r2SCAN+rVV10 predicts that the (100) surface of CaFeO3 in Pnma (10.5 Å film) has a density of electronic states g(E) within roughly 0.2 eV on either side of the Fermi level of 0.093 states/eV per atom, a spin polarization P close to the Fermi level of 89.98 % and a max. atomic spin moment m_s of 3.304 μB.
LDA gives a neutral antimony antisite on the sulfur site (site 3 of 3) in SbS in P-3m1, no. 164 (36-atom host supercell) (remark: doubtful: it relaxed to a cell whose proportions differ from the given one's by over 8%) a computed E_LUMO − E_HOMO of 0.000 eV.
HISS gives Na substituting for Ag in AgAlTe2 in I-42d (1 in 8) a computed max. energy gap near E_F of 2.626 eV and a computed E_LUMO − E_HOMO of 2.626 eV. Experiment gives undoped AgAlTe2 (I-42d) a band gap of 2.27 eV (300 K, room-temperature measurement quoted from Tell et al.).
MACE-MPA-0 (machine-learned potential) predicts that InAl5P2Bi3As in P1 has an enthalpy of mixing ΔH_mix from the Cm end members InAl5P2Bi4 and InAl5P2As4 of 17.98 meV/atom.
HSE06 predicts that Al substituting for Sn (site 2 of 2) in Sn3Sb2Se6 in P-31m (1 in 9) (remark: doubtful: it includes the strain energy of another functional's geometry) has a substitution energy E_sub of -0.42 eV.
HSE06 predicts that a gallium-for-aluminum substitution in Pt4Pd3Al in C2/m, no. 12 (site fraction 1/4) has a substitution energy E_sub of 0.99 eV.
optB88-vdW predicts that the Ru2Co(0001) surface in P-3m1, no. 164 (thickness t = 6.3 Å) has a vacuum work function of 5.23 eV.
PBEsol gives a gallium-for-iron substitution in Mn3FeAl4 in P4/mmm, no. 123 (site fraction 1/4) a lattice parameter a of 2.757 Å, a unit-cell parameter c of 13.28 Å, a mean dopant–neighbour distance over the 8 closest atoms of 2.577 Å and an atomic volume change ΔΩ/Ω_0 of 3.283 %.
PBEsol gives Hf substituting for Cd in Cd2GeAs4 in Pnma (1 in 8) (remark: doubtful) a substitution energy E_sub of -0.11 eV.
PBEsol predicts that the Rh3Sn4(10-11) surface in R-3m, no. 166 (thickness t = 10.5 Å) has a surface energy σ of 1.08 J/m^2.
SOGGA predicts that a neutral O interstitial in Ag4Cu3 in I4mm (35-atom cell) has a density of electronic states g(E) within roughly 0.4 eV on either side of the Fermi level of 0.267 states/eV per atom.
HSE06 gives Ba2MnNiAs2N in P1 (remark: doubtful) a net spin moment of 0.29 μB per atom.
r2SCAN predicts that a sheet of MgSn3O4 in I4mm, no. 107 (1-layer-thick film) (remark: doubtful) has an ionization potential (IP) of 3.42 eV.
r2SCAN predicts that a neutral indium antisite on the strontium site (next to 4 Au and 12 In) in Sr2AuIn7 in P4mm, no. 99 (30-atom host supercell) has a density of electronic states g(E) within roughly 0.4 eV on either side of the Fermi level of 0.308 states/eV per atom.
HSE06 gives neutral hydrogen in an interstitial position in Ir4Ga3Al in P4/mmm, no. 123 (32-atom host supercell) a density of electronic states g(E) within roughly 0.4 eV on either side of the Fermi level of 0.203 states/eV per atom.
SevenNet-0 (machine-learned potential) gives the neutral platinum vacancy in PtAs in P-3m1, no. 164 (36-atom supercell, As-rich conditions) a ΔE_f of 0.72 eV.
r2SCAN predicts that a gold-for-silver substitution in LiAgGa2S4 in I-4, no. 82 (site fraction 1/4) has a computed max. energy gap near E_F of 2.156 eV and a computed E_LUMO − E_HOMO of 2.156 eV.
r2SCAN predicts that a manganese-for-tantalum substitution in Ba2LaTaO6 in C2/m, no. 12 (site fraction 1/4) has a M_tot per cell of 2 μB and a max. atomic spin moment m_s of 2.252 μB.
PBEsol+DMFT gives a copper-for-iridium substitution (site 1 of 2) in NbWIr3Co3 in Amm2, no. 38 (site fraction 1/12) a largest paramagnetic-state d-shell local moment at long times of 0.489 μB and a highest instantaneous on-site magnetic moment of the d electrons of 1.719 μB.
PBEsol gives AgBS2 in R3c, no. 161 a second-order elastic constant C13 of 28.84 GPa, a second-order elastic constant C33 of 25.69 GPa, a second-order elastic constant C44 of 5.99 GPa, a median energy of optical transitions of 5.325 eV and a Poisson's ratio ν_H in the Hill approximation of 0.376.
PET-OMat-S (machine-learned potential) gives Cu2MgSnSTe3 in Cm, no. 8 an average volume per atom of 27.9 Å³/atom.
HSE06 predicts that the SrAu2Ga(10-10) surface in P6_3/mmc, no. 194 (thickness t = 11.7 Å) has a density of electronic states g(E) within roughly 0.2 eV on either side of the Fermi level of 0.451 states/eV per atom.
HSE06 predicts that the Ti5NiGa4(110) surface in P4/mmm, no. 123 (thickness t = 3.9 Å) (remark: doubtful) has a density of electronic states g(E) within roughly 0.2 eV on either side of the Fermi level of 0.270 states/eV per atom.
vdW-DF3-opt1 gives the Au2Cu(010) surface in Pnma, no. 62 (thickness t = 8.0 Å) (remark: doubtful) a density of electronic states g(E) within roughly 0.2 eV on either side of the Fermi level of 0.353 states/eV per atom.
HSE06 predicts that the MnNi4Ge(100) surface in C2/m, no. 12 (thickness t = 7.5 Å) has a density of electronic states g(E) within roughly 0.2 eV on either side of the Fermi level of 0.206 states/eV per atom, a spin polarization P close to the Fermi level of -13.04 % and a max. atomic spin moment m_s of 3.909 μB.
MACE-MPA-0 (machine-learned potential) predicts that Nb substituting for W (next to 11 Pd and 1 W) in W3Pd13 in Amm2 (1 in 6) has a substitution energy E_sub of -1.36 eV.
rev-vdW-DF2 gives Li2CdSiTe4 in I-42m an average volume per atom of 30.4 Å³/atom.
HSE06 predicts that Ca3Hf2TiIr3Ga3 in Imm2, no. 44 has an E_form of -0.51 eV atom⁻¹.
PBEsol gives the VFePtPd(100) surface in I-4m2, no. 119 (thickness t = 5.6 Å) (remark: doubtful) a computed E_g of 0.00 eV.
AM05 gives a strontium-for-yttrium substitution in Mg3La4Y in P4/mmm, no. 123 (site fraction 1/4) a density of electronic states g(E) within roughly 0.4 eV on either side of the Fermi level of 1.196 states/eV per atom.
r2SCAN predicts that the TaRu3Co2Al4(010) surface in Amm2, no. 38 (thickness t = 4.2 Å) (remark: doubtful) has a vacuum work function of 4.60 eV.
HSE06 gives Hf substituting for Zr in YZr2Pt9 in P4/mmm (1 in 4) a density of electronic states g(E) within roughly 0.4 eV on either side of the Fermi level of 0.284 states/eV per atom.